Simulation summary

We ran r2SCAN on NH4OF5 (space group C2) and found that its V/N is 11.3 Å³ per atom.
We ran HSE06 on α-TeO<sub>2</sub> and found that its V/N is 15.4 Å³ per atom. As measured, it has a volume of 14.66 Å³/atom (diffraction).
When alpha-K<sub>2</sub>Te<sub>2</sub> is calculated with r2SCAN+rVV10, the V/N is 41.9 Å³ per atom. Measurements on it find a volume of 43.66 Å³/atom (diffraction).
When CaSeO<sub>2</sub> (space group P1, no. 1) is calculated with optB86b-vdW, the V/N is 16.2 Å³ per atom.
When YLiGe (space group Pnma, no. 62) is calculated with r2SCAN, the V/N is 20.0 Å³ per atom.
When Ruddlesden–Popper Ta<sub>2</sub>SrLi<sub>2</sub>O<sub>7</sub> (space group I4/mmm, no. 139) is calculated with r2SCAN, the V/N is 11.8 Å³ per atom. In the lab, it shows a volume of 11.83 Å³/atom (diffraction).
When Y2CBr2 (space group P-3m1) is calculated with optB86b-vdW, the V/N is 23.6 Å³ per atom.
When InPbI<sub>5</sub> (space group I-4, no. 82) is calculated with r2SCAN+rVV10, the V/N is 42.9 Å³ per atom.
When ordered RbZnAs<sub>0.5</sub>P<sub>0.5</sub> (space group P-6m2, no. 187) is calculated with r2SCAN, the V/N is 27.2 Å³ per atom.
When Bi<sub>2</sub>Mg<sub>2</sub>Ba (space group P-3m1, no. 164) is calculated with r2SCAN+rVV10, the V/N is 33.7 Å³ per atom. Measurements on it find a volume of 33.63 Å³/atom (diffraction).
We ran r2SCAN+rVV10 on ordered Cs<sub>0.5</sub>Rb<sub>0.25</sub>K<sub>0.25</sub>I (space group P4/mmm, no. 123) and found that its V/N is 43.3 Å³ per atom.
We ran r2SCAN on Pd<sub>2</sub>CsSb<sub>2</sub> (space group C2/m, no. 12) and found that its V/N is 30.7 Å³ per atom.
When half-Heusler NiZrGe is calculated with r2SCAN, the V/N is 16.7 Å³ per atom.
When FeCa<sub>2</sub>N<sub>2</sub> (space group C2/m, no. 12) is calculated with r2SCAN, the V/N is 15.6 Å³ per atom.
We ran HSE06 on Ti<sub>6</sub>Na<sub>2</sub>O<sub>13</sub> (space group C2/m, no. 12) and found that its V/N is 12.1 Å³ per atom. In experiments on it, the volume is 12.20 Å³/atom (diffraction).
We ran r2SCAN on D022 Ni<sub>3</sub>Ta and found that its V/N is 12.0 Å³ per atom. Measurements on Ni3Ta (I4/mmm) find a volume of 12.26 Å³/atom (diffraction).
When Sn<sub>9</sub>Cu<sub>8</sub>NiMg<sub>9</sub> (space group P31m, no. 157) is calculated with PBEsol, the V/N is 19.3 Å³ per atom.
When rock-salt BaS (space group Fm-3m) is calculated with r2SCAN+rVV10, the V/N is 32.6 Å³ per atom. As measured, BaS (Fm-3m) has a volume of 32.58 Å³/atom (diffraction).
We ran r2SCAN+rVV10 on NaGeSbTe<sub>3</sub> (space group P3m1, no. 156) and found that its V/N is 29.6 Å³ per atom.
When Ca2(CN2)I2 (space group C2/m) is calculated with rev-vdW-DF2, the V/N is 25.3 Å³ per atom.
We ran r2SCAN+rVV10 on RhSc<sub>3</sub>C<sub>4</sub> (space group Immm, no. 71) and found that its V/N is 11.5 Å³ per atom. In the lab, RhSc3C4 (C2/m) shows a volume of 11.55 Å³/atom (diffraction).
When AlB3 (space group R-3m) is calculated with r2SCAN, the V/N is 9.0 Å³ per atom.
When ZnSrOS (space group P6<sub>3</sub>mc, no. 186) is calculated with r2SCAN+rVV10, the V/N is 18.9 Å³ per atom.
We ran r2SCAN on PtY (space group Pm-3m, no. 221) and found that its V/N is 21.1 Å³ per atom.